Computed values

GGA-PBEsol run on orthorhombic MgSiN2 in Pna21, +2.25% biaxial strain in the (100) plane (remark: without LO-TO splitting) finished: highest phonon wavenumber at q = 0 (without LO–TO splitting) = 910 cm-1; vs observed: unstrained MgSiN2 (wurtzite-derived orthorhombic, Pna21): highest zone-centre phonon 1026 cm⁻¹ (powder, Raman)
HSE12 run on LuCoC2 in Amm2, no. 38, +0.75% shear deformation between [001] and [010] (remark: doubtful: the differences between the cells may be largely numerical noise or rounding; without LO-TO splitting) finished: highest phonon wavenumber at q = 0 (without LO–TO splitting) = 1397 cm-1
GGA-PBEsol run on Zr3SiC in Pm-3m, no. 221 (remark: without LO-TO splitting) finished: highest phonon wavenumber at q = 0 (without LO–TO splitting) = 604 cm-1
r²SCAN run on ordered Mg0.25Cd0.25Zn0.5S in Cm, no. 8 (remark: without LO-TO splitting) finished: highest phonon wavenumber at q = 0 (without LO–TO splitting) = 354 cm-1
HISS+SOC run on Mg2ScPd2 in C2/m, no. 12 (remark: doubtful: it relaxed to a cell whose proportions differ from the given one's by over 8%; without LO-TO splitting) finished: highest phonon wavenumber at q = 0 (without LO–TO splitting) = 292 cm-1
MACE-MPA-0 (machine-learned potential) run on Ca2HgO3 in R-3m (remark: without LO-TO splitting) finished: highest phonon wavenumber at q = 0 (without LO–TO splitting) = 684 cm-1
HSE run on LiSb3O4Cl2 in Amm2, +1% biaxial strain in the (100) plane (remark: without LO-TO splitting) finished: highest phonon wavenumber at q = 0 (without LO–TO splitting) = 585 cm-1
r²SCAN run on Mo3Cu in P2/m (remark: without LO-TO splitting) finished: highest phonon wavenumber at q = 0 (without LO–TO splitting) = 234 cm-1
rVV10 run on HfWS2Te2 in P-6m2, no. 187 (remark: without LO-TO splitting) finished: highest phonon wavenumber at q = 0 (without LO–TO splitting) = 357 cm-1
r²SCAN run on CaHOBr in P63mc, no. 186 (remark: without LO-TO splitting) finished: highest phonon wavenumber at q = 0 (without LO–TO splitting) = 3727 cm-1
r²SCAN run on NaLiZrF6 in P312 (remark: without LO-TO splitting) finished: highest phonon wavenumber at q = 0 (without LO–TO splitting) = 577 cm-1
GGA-PBEsol run on Au2MgZnAs2 in P-4m2 (remark: without LO-TO splitting) finished: highest phonon wavenumber at q = 0 (without LO–TO splitting) = 228 cm-1
r²SCAN run on LaYCuZn in F-43m, no. 216, fixed LaYAgZn cell (remark: without LO-TO splitting) finished: highest phonon wavenumber at q = 0 (without LO–TO splitting) = 122 cm-1
rVV10 run on NaVOCl4 in C2, on the lattice of NaTaOCl4 (remark: without LO-TO splitting) finished: highest phonon wavenumber at q = 0 (without LO–TO splitting) = 887 cm-1
HSE run on SrCaZr2N4 in P4mm, on the lattice of SrCaTi2N4 (remark: without LO-TO splitting) finished: highest phonon wavenumber at q = 0 (without LO–TO splitting) = 914 cm-1
rVV10 run on BaGe2Br6 in C2/m, no. 12 (remark: without LO-TO splitting) finished: highest phonon wavenumber at q = 0 (without LO–TO splitting) = 157 cm-1